Computed values

When BaSr3Ag4P2As2 (Cm) is calculated with r2SCAN, the hole mass (harmonic mean over directions) is 0.075 m_e, the highest zone-centre vibration of the computed cell is 268.2 cm⁻¹ and the energy of mixing from Sr2Ag2PAs and Ba2Ag2PAs in the P-6m2 structure is 5.050 meV/atom.
We ran MACE-MPA-0 (machine-learned potential) on MgCdZn5Se7 (R3m) and found that its bulk modulus is 52 GPa.
When monoclinic Cs2KIn2I5 (No. 12) is calculated with PET-MAD-S 1.6 (machine-learned potential), the shear modulus (Hill average) is 4.75 GPa, the Young's modulus (Hill average) is 12.26 GPa, the highest zone-centre vibration of the computed cell is 109.1 cm⁻¹, the energy of mixing from Cs3In2I5 and K3In2I5 in the C2/m structure is 1.660 meV/atom, the Poisson's ratio (Hill average) is 0.291 and the longitudinal speed of sound in a polycrystal is 2.006 km/s.
When tetragonal Sr4ZnS5 (No. 139) is calculated with r2SCAN, the theoretical band gap is 2.01 eV.
We ran HSE06 on orthorhombic Cd3ZnTeS3 (No. 25) and found that its highest zone-centre vibration of the computed cell is 285.8 cm⁻¹ and its energy of mixing from Cd3ZnS4 and Cd3ZnTe4 in the Pmm2 structure is 23.54 meV/atom.
When tetragonal LiGaS2 (No. 122) is calculated with optB88-vdW, the formation energy is -1.21 eV/atom.
When monoclinic AlInGa2O6 (No. 8) is calculated with SCAN+rVV10, the electron effective mass is 0.27 m_e.
We ran HSE06 on wurtzite GaP and found that its theoretical smallest direct gap is 2.206 eV. In the lab, GaP (P63mc) shows a band gap of 2.19 eV (nanostructure, film, 10 K, photoluminescence excitation).
When InGaAlN3 (P3m1) (at 2.5 GPa) is calculated with r2SCANh, the theoretical band gap is 1.91 eV.
We ran r2SCAN+SOC on rhombohedral TaHfCN (No. 160) and found that its density of states within about 0.2 eV of the Fermi level is 0.285 states/eV per atom and its mean Fermi velocity is 7.723 10⁵ m/s.
When rhombohedral ScAlO3 (No. 155) is calculated with HSE06, the theoretical band gap is 6.34 eV.
When orthorhombic GeN (No. 58) is calculated with r2SCAN (remark: doubtful: two programs disagree under PBEsol), the formation energy is -0.04 eV/atom.
When cubic HfTiFe4 (No. 216) is calculated with HSE06 (remark: doubtful: it includes the strain energy of another functional's geometry), the formation energy is -0.16 eV/atom.
When Sr2Mn2OTe2F2 (I4/mmm) (-0.5% uniaxial strain along [110]) is calculated with r2SCAN+rVV10, the volume is 19.8 Å³/atom.
When ZrRhSb (F-43m) (+1% biaxial strain in the (110) plane) is calculated with SCAN+rVV10, the volume is 20.7 Å³/atom.
We ran MS0 on orthorhombic Mg5SeS2Te2 (No. 44) and found that its electron effective mass is 0.26 m_e.